Computed values

According to r2SCAN, the RuTlF6 (11-20) surface (R-3m) (film thickness 11.5 Å) (remark: doubtful: it includes the strain energy of another functional's geometry) has a surface energy of 0.10 J/m2.

According to TM, Sc3ZrO6 (P21/m) has a density of states within about 0.4 eV of the Fermi energy of 0.105 states/eV per atom.

According to PBEsol, NaAcPb2S4 (I-4m2) has a reciprocal of the direction-averaged inverse hole effective mass of 0.321 m_0.

According to HSE06, the (10-10) surface of Mn6Ge2P (P-62m) (16.4 Å film) has an electron work function of 4.25 eV.

According to TM, a neutral Al vacancy (VAl) in GaAlS2Se (Cm) (30-atom supercell, referenced to the pure elements) (remark: doubtful: it includes the strain energy of another functional's geometry) has an E_form of 4.94 eV.

At the HSE06 level, a (001) thin film of Fe2AgS3 (approx. thickness 11 Å, Te instead of the outermost S) shows a magnetic moment per atom of 0.83 Bohr magnetons per atom.

At the LDA level, the Ir3Zn7 (100) surface (C2/m) (film thickness 6.7 Å) shows an electron work function of 4.34 eV.

According to HSE06, Ta substituting for Ru in Ru2Al3 (I4/mmm) (1 in 10) has a density of states within about 0.4 eV of the Fermi energy of 0.186 states/eV per atom.

At the MACE-MPA-0 (machine-learned potential) level, the Ni3Te2Se4 (110) surface (C2/m) (film thickness 3.6 Å) shows a surface energy of 0.45 J/m2.

At the M08-SO level, Ir substituting for Sr in cubic SrTiO3 (Pm-3m) (1 in 8) (remark: doubtful: the cell's symmetry or starting geometry may have kept it from a lower structure) shows a calculated widest gap in the density of states around E_F of 5.494 eV, a calculated HOMO-LUMO energy gap ΔE_HL of 5.494 eV, a net μ_spin per cell of 3 Bohr magnetons and a largest atomic spin magnetic moment of 2.600 Bohr magnetons. In experiments on undoped SrTiO3 (Pm-3m), the band gap is 3.2 eV (powder, photoelectrochemical photocurrent spectrum).

At the PBEsol level, RhCo5Ni2 (Pmmn) shows a formation enthalpy of 0.00 eV atom⁻¹.

According to GAM, the Fe2Al (001) surface (I4_1/amd) (film thickness 5.6 Å) (remark: doubtful: it includes the strain energy of another functional's geometry) has a surface energy of 2.37 J/m2.

According to HISS, the Hf2TiNbN4 (11-20) surface (R3m) (film thickness 7.8 Å) has an electron work function of 3.28 eV.

At the HSE06 level, neutral antisite As on the In sublattice (AsIn) (site 4 of 4) in In6PAs5 (R3) (48-atom supercell, referenced to the pure elements) (remark: doubtful: it includes the strain energy of another functional's geometry) shows an E_form of 2.02 eV.

At the r2SCAN-L level, neutral antisite Cu on the Ir sublattice (CuIr) in Mg4IrCu3 (P4/mmm) (32 atoms per supercell) shows a density of states within about 0.4 eV of the Fermi energy of 0.353 states/eV per atom.

At the DD-RSH-CAM level, a neutral Sc vacancy (VSc) in Na2LiScCl6 (R3) (40 atoms per supercell) (remark: doubtful) shows a calculated widest gap in the density of states around E_F of 4.830 eV.

At the r2SCAN level, Li4Ca2MgSi2N6 (C2/m) shows a unit cell dimension a of 5.876 angstrom, a cell parameter along the b axis of 9.773 angstrom and a c-axis lattice parameter of 5.597 angstrom. In the lab, it shows a = 5.906, b = 9.817, c = 5.611 Å (single crystal, 293 K, single-crystal X-ray diffraction, on the paper's own axes).

According to r2SCAN, the Co2NiAgAl4 (100) surface (Cmmm) (film thickness 15.1 Å) has an electron work function of 4.01 eV.

According to HSE06, the (110) surface of Sc5RhAu4 (P4/mmm) (4.7 Å film) has an electron work function of 3.69 eV.

At the PBEsol level, a (001) thin film of Pd2Au5Ag2 (~8 Å thick, indexed on the ordered crystal's axes, outermost Au replaced by Zn) shows a ⟨d_NN⟩ of 2.598 angstrom, a vertical distance between the top and bottom atoms of 6.334 angstrom and a distance from a substituted site to the nearest host atom in the film of 2.492 angstrom.

According to PBEsol, Se incorporated on the Te sublattice (SeTe) (site 3 of 3) in HfSnS2Te2 (Cm) (1/12 substitution) has a density of states within about 0.4 eV of the Fermi energy of 0.302 states/eV per atom.

At the PBEsol+SOC level, Re incorporated on the Ta sublattice (ReTa) in M-gadolinium tantalate (25% Re doping) shows a calculated widest gap in the density of states around E_F of 2.027 eV and a calculated HOMO-LUMO energy gap ΔE_HL of 0.327 eV.

According to r2SCAN, a (001) film of Ca3Ni4In4 (about 8 Å thick (on the ordered crystal's own axes)) has a density of states within about 0.2 eV of the Fermi energy of 0.679 states/eV per atom.

According to r2SCAN, InAlBAs3 (Pm) has a formation enthalpy of -0.14 eV atom⁻¹.

According to PBEsol, neutral antisite Ga on the Al sublattice (GaAl) (site 1 of 3) in GaAl3As4 (R3m) (-2% biaxial strain in the (0001) plane (cubic {111}), 32-atom supercell) has a calculated widest gap in the density of states around E_F of 1.097 eV and a calculated HOMO-LUMO energy gap ΔE_HL of 1.097 eV. In experiments on undoped Ga0.25Al0.75As (alloy, F-43m), the band gap is 2.0 eV (300 K, indirect, Schottky barrier photoresponse).

According to vdW-DF3-opt1, BaMg6Au4 (P-6m2) has a density of states within about 0.4 eV of the Fermi energy of 0.490 states/eV per atom.

At the vdW-DF2 level, the (100) surface of SrTaIr (P4/nmm) (11.3 Å film) shows a density of states within about 0.2 eV of the Fermi energy of 0.964 states/eV per atom.

According to r2SCAN, the Mg5STe4 (100) surface (I-4m2) (film thickness 9.0 Å) (remark: doubtful: the cells may differ in a second way, such as a distortion that only some of them made, so their differences needn't come from the stated change) has a surface energy of 0.39 J/m2.

At the LDA level, the cadmium orthostannate (010) surface (C2/m) (film thickness 8.2 Å) shows a surface energy of 1.40 J/m2.

At the r2SCAN level, Cd substituting for Al (site 2 of 3) in Ga5Al3AsSb7 (Pmm2) (1 in 6) (remark: doubtful) shows a substitution energy of 0.85 eV.

According to HSE06, HfZr4Zn (P4/mmm) (remark: doubtful: it includes the strain energy of another functional's geometry) has a formation enthalpy of -0.04 eV atom⁻¹.

At the r2SCAN level, MnFeCoPd8 (Cm) shows a magnetic moment per atom of 1.08 Bohr magnetons per atom.